Computed values

Formula; Symmetry; System; Theory; Remark; Result; experiment
orthorhombic Hf-Zr compound Hf2Zr; No. 71; -; DFT-r2SCAN; -; computed band gap 0.00 eV; -
orthorhombic Li2CO3; No. 36; -; PBE0; -; volume 9.5 Å³/atom; Li2CO3 (C2/c): volume = 9.74 Å³/atom (diffraction)
monoclinic nickel manganese oxide (Ni2Mn3O8); No. 12; -; DFT-HSE06; -; "largest atomic moment 2.58 μB; magnetisation 0.45 T; lead of parallel spins over the best other order -55 meV per magnetic atom"; -
TlFeO2; Ima2; temperature: 800; PET-OMat, by classical dynamics at 300 K; -; linear thermal expansion at 300 K in dynamics under a universal potential 20.2 10⁻⁶/K; -
tetragonal Y-Mg-Co compound Y2MgCo2; No. 127; -; DFT-r2SCAN; -; volume 21.0 Å³/atom; -
double perovskite La2NiTiO6; -; -; r2SCAN+U; -; "density 6.54 g/cm³; energy above competing phases 25 meV/atom"; -
tetragonal titanium manganese silicide (Ti2MnSi2); No. 127; -; DFT-PBE; -; net magnetic moment 0.27 μB/atom; -
AgCd2GaS4; Pmn21; -; DFT-r2SCAN; -; electronic permittivity by r2SCAN 5.72; -
tetragonal manganese vanadium oxide (MnVO4); No. 109; -; DFT-HSE06; -; net magnetic moment 0.67 μB/atom; -
orthorhombic cesium rhodium hydride (Cs2RhH5); No. 63; -; DFT-r2SCAN; -; volume 23.0 Å³/atom; -
orthorhombic vanadium oxide (VO); No. 59; -; r2SCANh; -; formation energy -2.53 eV/atom; VO (face-centred cubic, Fm-3m): formation enthalpy = -431.8 kJ/mol (298 K)
monoclinic Na2H(BH4); No. 7; -; DFT-r2SCAN; -; "shear modulus 5.6 GPa; Young's modulus 14.7 GPa"; -
cubic beryllium oxide (BeO); No. 223; -; DFT-r2SCAN; -; formation energy -2.86 eV/atom; BeO (P63mc): formation enthalpy = -611 kJ/mol (298 K)
K2LiAlH6; R-3m; -; G0W0 with the Bethe-Salpeter equation (from r2SCAN); estimated for the indirect exciton, with the direct one at 5.08 eV; computed optical gap by G0W0 and the Bethe-Salpeter equation 4.75 eV; -
cubic Ba3GeO; No. 221; -; r2SCAN+rVV10; -; formation energy -1.53 eV/atom; -
trigonal K3AlAs2O6; No. 164; -; DFT-r2SCAN; -; formation energy -1.97 eV/atom; -
1T-Li2MnO2; -; compare: mixture; PBEsol against the same mixture; -; energy in PBEsol above the mixture of its competing phases 186 meV per atom; -
In2TeSe2; P61; -; DFT-r2SCAN; -; electronic permittivity by r2SCAN 7.44; -
tetragonal RbNa(N3)2; No. 140; -; DFT-r2SCAN; -; volume 18.1 Å³/atom; -
tetragonal lithium gallium selenide (Li5GaSe4); No. 121; -; HSE06 with spin-orbit coupling; -; "split-off energy of the valence edge in HSE06 0.427 eV; spin splitting at the valence edge in HSE06 0.000 meV; Rashba coefficient of the valence edge in HSE06 0.02 eV Å; valley splitting of the valence edge in HSE06 0.000 meV"; -
cubic Na6O(SeO4)2; No. 225; -; DFT-HSE06; -; computed band gap 3.31 eV; -
SrAlO(BO3); P-6; -; DFT-HSE06; -; computed band gap 5.84 eV; -
monoclinic CsAlAs2S5; No. 5; -; an optimally tuned hybrid with spin-orbit coupling; -; computed band gap 3.87 eV; -
tetragonal sodium beryllium arsenide (NaBeAs); No. 109; NSP calculation; DFT-r2SCAN; -; formation energy -0.37 eV/atom; -